Calculated properties

Q: What does r²SCAN give for a Sn dopant on a Sb site ($\mathrm{Sn_{Sb}}$) in InBNSb in P3m1 (biaxially strained by -1.2% in the ordered crystal's own (0001) plane, 1 out of 9)?
A: The DOS within ~0.4 eV of E$_F$ is 0.129 states/eV per atom.

Q: What does WC give for HfTi2N3 in P-3m1 (remark: doubtful: the k-mesh, or the interpolation on it, may be too coarse)?
A: The DOS within ~0.4 eV of E$_F$ is 0.378 states/eV per atom.

Task: estimate the PBE result for a Hf dopant on a Ti site ($\mathrm{Hf_{Ti}}$) (next to 3 S and 3 Se) in Ti$_3$SeS$_2$ in P-6m2 (substitution level 1/12).
Answer: DOS within ~0.4 eV of E$_F$ 0.360 states/eV per atom

Q: What does optB88-vdW give for a neutral Mo vacancy in NbMoS2Se2 in P-6m2 (24-atom cell)?
A: The DOS within ~0.4 eV of E$_F$ is 0.706 states/eV per atom.

Q: What does PBE+D3(BJ) give for NbAs$_2$ in I4/mmm?
A: The DOS within ~0.4 eV of E$_F$ is 0.445 states/eV per atom.

Task: estimate the PBEsol result for a neutral C interstitial ($\mathrm{C_{i}}$) in Sn$_2$Si$_4$C$_3$Ge$_3$ in Pmm2 (supercell size: 24 atoms).
Answer: DOS within ~0.4 eV of E$_F$ 0.070 states/eV per atom

Task: estimate the LAK result for an Au dopant on a Pd site ($\mathrm{Au_{Pd}}$) (site 1 of 3) in Pd$_4$Pt$_2$Si$_3$ in Amm2 (substitution level 1/16).
Answer: DOS within ~0.4 eV of E$_F$ 0.159 states/eV per atom

Q: What does r2SCAN+rVV10 give for NiFe in R-3m?
A: The DOS within ~0.4 eV of E$_F$ is 0.832 states/eV per atom, the spin polarisation in the vicinity of the Fermi level is -68.58 % and the maximum atom-resolved spin moment is 2.781 μ_B.
Measurements on NiFe (alloy, Fm-3m) find an ordered moment of 2.6 μB (for Fe, neutron diffuse scattering).

Task: estimate the PBEsol result for a neutral Co-on-Mo antisite defect ($\mathrm{Co_{Mo}}$) in Ni$_3$Co$_3$MoTa in Amm2 (supercell size: 32 atoms).
Answer: DOS within ~0.4 eV of E$_F$ 0.854 states/eV per atom, spin polarisation in the vicinity of the Fermi level -18.19 %, total magnetization of the cell 6.566 μ_B and maximum atom-resolved spin moment 1.876 μ_B

Task: estimate the PBE result for Ru substituting for Fe in Fe in Fmmm (under -1.2% of biaxial strain in the (110) plane, 1 in 32).
Answer: DOS within ~0.4 eV of E$_F$ 1.282 states/eV per atom, spin polarisation in the vicinity of the Fermi level -0.18 %, total magnetization of the cell 0.752 μ_B and maximum atom-resolved spin moment 1.837 μ_B

Q: What does r²SCAN give for an isolated sheet of In$_2$AsBi?
A: The DOS within ~0.4 eV of E$_F$ is 0.242 states/eV per atom.

Q: What does PBEsol give for a neutral As vacancy in Nb2CAs MAX phase in P63/mmc (32-atom cell)?
A: The DOS within ~0.4 eV of E$_F$ is 0.392 states/eV per atom.

Q: What does vdW-DF-cx give for a neutral Si interstitial ($\mathrm{Si_{i}}$) in PtIrHf$_2$Si$_2$ in Pmc2$_1$ (supercell size: 24 atoms)?
A: The DOS within ~0.4 eV of E$_F$ is 0.334 states/eV per atom.

Task: estimate the PBE+D3(BJ) result for Ag4LiZn3 in Im-3m.
Answer: DOS within ~0.4 eV of E$_F$ 0.290 states/eV per atom

Q: What does r2SCAN+rVV10 give for HfSTe in P-6m2?
A: The DOS within ~0.4 eV of E$_F$ is 0.473 states/eV per atom.

Q: What does r2SCAN+rVV10 give for ScB12 in Fm-3m (remark: doubtful)?
A: The DOS within ~0.4 eV of E$_F$ is 0.076 states/eV per atom.